First-principles data

When a sheet of S4Se2W3 is calculated with HSE06@PBE (remark: doubtful), the electron affinity is 3.16 eV.

Measurements on MgSnO3 (phase not stated) find an optical gap of 3.38 eV (film, direct allowed, spray-deposited from 1:1 Mg:Sn solution, annealed at 500 C, Tauc plot). We ran DFT (LDA) on magnesium metastannate (R32) (uniaxial strain ∥ [11-20]: -1.2%) and found that its calculated band gap Eg is 2.45 eV.

We ran DFT-PBEsol on Cr2Cs4S5 (Cm) and found that its atomic volume is 38.6 Å³/atom.

We ran DFT (LDA) on CrPS4 (C2/m) (-1.5% biaxial strain in the (001) plane) (remark: doubtful) and found that its directionally averaged hole effective mass (harmonic mean) is 0.972 mₑ.

We ran DFT-PBEsol on BiPb2NbO6 (Pmm2) and found that its electron effective mass is 0.55 mₑ.

We ran PBE+rVV10L on MoSSe (P-6m2) (under +4.5% shear between [11-20] and [1-100]) and found that its directionally averaged hole effective mass (harmonic mean) is 0.901 mₑ, its E_strained − E_unstrained is 9.125 meV/atom and its shearing stress is 3.328 GPa.

We ran DFT-HSE06 on HfZrSnO6 (P3m1) (at 15 GPa) and found that its calculated lowest direct bandgap is 4.818 eV.

In the lab, unstrained In3Lu (Pm-3m) shows a Debye temperature of 151 K (single crystal, Grüneisen-Bloch fit to resistivity). We ran DFT-PBE on In3Lu (Pm-3m) (constrained to the LaIn3 lattice) and found that its polycrystalline P-wave velocity is 2.381 km/s, its shear sound speed (polycrystalline) is 1.233 km/s and its ΘD (elastic) is 135.7 K.

Experimentally, Mg2Ge (Fm-3m) has a band gap of 0.57 eV (0 K, indirect). We ran HSE06@PBE on cubic dimagnesium germanide and found that its calculated band gap Eg is 0.53 eV.

When wurtzite aluminium nitride (P63mc) (under +2.25% shear between [1-100] and [0001]) is calculated with DFT-PBEsol, the average nearest-neighbor distance is 1.888 Å, the shortest center-to-vertex distance in the N coordination polyhedron is 1.887 Å and the maximum first-shell bond length around nitrogen is 1.904 Å.

We ran Stillinger-Weber (force field) on ordered Cd0.25Hg0.25Zn0.5S (P3m1) ((0001) biaxial strain, ε∥ = +2.4%, ε⊥ = 0) and found that its lowest optical phonon frequency at Γ (imaginary shown as negative) is 35.24 cm-1.

When Hf2ZrGeO8 (P2) is calculated with PBE+U, the electron effective mass is 1.04 mₑ.

We ran DFT-PBEsol on ordered Al0.25Sc0.5In0.25N (P4/mmm) and found that its density is 5.424 g/cm3, its average nearest-neighbor distance is 2.218 Å, its lattice constant a is 4.437 Å, its lattice parameter c is 4.475 Å and its Al-site bond length averaged over the 6 nearest neighbours is 2.225 Å.

When Ba2CuHgO4 (P4/mmm) is calculated with PBE+D3, the DOS within ~0.2 eV of EF is 0.092 states/eV per atom.

We ran DFT (LDA) on O6SnSr2Ti (I4/m) (uniaxial strain ∥ [001]: +1.5%) and found that its atomic volume is 12.3 Å³/atom.

We ran DFT (LDA) on NaOsS6Sr2 (Fm-3m) and found that its DOS within ~0.2 eV of EF is 0.881 states/eV per atom.

When ordered Ga0.8Al0.2N (I-4m2) is calculated with DFT-PBE, the directionally averaged hole effective mass (harmonic mean) is 0.415 mₑ.

We ran DFT-HSE06 on MnZnS2 (Cm) and found that its largest on-site spin moment is 4.204 μ_B.

When AgCuGa2Se4 (I-4) (biaxially strained by -1% in the (001) plane) is calculated with SevenNet-l3i5 (machine-learned potential), the E_strained − E_unstrained is 0.842 meV/atom and the average in-plane stress (tensile positive) is -0.559 GPa.

When Li2NbO7SrTa (Cmmm) is calculated with HSE03, the calculated band gap Eg is 2.99 eV.

We ran PET-MAD-S 1.6 (machine-learned potential) on zinc-blende aluminium antimonide (biaxially strained by -1.5% in the (110) plane) and found that its E_strained − E_unstrained is 4.231 meV/atom and its average in-plane stress (tensile positive) is -1.560 GPa.

We ran PBE+D3 on ordered Sn0.5Ge0.5STe (Pm) (at 6 GPa) and found that its atomic volume is 22.5 Å³/atom.

When Ru2Cu3Al3 (P-6m2) is calculated with DFT-PBE, the DOS within ~0.2 eV of EF is 0.457 states/eV per atom.

When HfS4Sn (C2/m) is calculated with DFT-PBE (remark: doubtful: it includes the strain energy of another functional's geometry), the E_f is -0.91 eV/atom.

When AgIn (P4/mmm) (biaxially strained by +2% in the (110) plane) is calculated with DFT-PBEsol, the DOS within ~0.2 eV of EF is 0.334 states/eV per atom, the mean magnitude of the group velocity on the Fermi surface is 12.35 10⁵ m/s, the E_strained − E_unstrained is 3.565 meV/atom and the average in-plane stress (tensile positive) is 1.564 GPa.

When MoW2 (Fmmm) is calculated with DFT-PBE, the DOS within ~0.2 eV of EF is 0.486 states/eV per atom.

We ran DFT-r2SCAN on MoO8TaV (P1) (P1 ordering, 100% unlike pairs) and found that its atomic volume is 13.4 Å³/atom.

When AgAlMn2 (P4/mmm) ((110)-layered antiferromagnetic order) is calculated with DFT (LDA), the DOS within ~0.4 eV of EF is 1.250 states/eV per atom, the largest on-site spin moment is 2.537 μ_B and the total energy relative to the ferromagnetically initialized calculation is 117.3 meV per Mn atom.

We ran SevenNet-0 (machine-learned potential) on BInN2 (P3m1) (remark: without LO-TO splitting) and found that its highest optical phonon frequency at Γ is 1066 cm-1.

When MoTi (Cmmm) is calculated with DFT-r2SCAN, the bulk modulus B is 184 GPa.

In experiments on BP (F-43m), the volume is 11.68 Å³/atom (diffraction). When boron monophosphide (P63/mmc) is calculated with DFT (LDA), the atomic volume is 15.4 Å³/atom.

When InNa5S4 (P21/m) (biaxially strained by +1.5% in the (010) plane) is calculated with PBE0@PBE, the calculated lowest direct bandgap is 3.740 eV.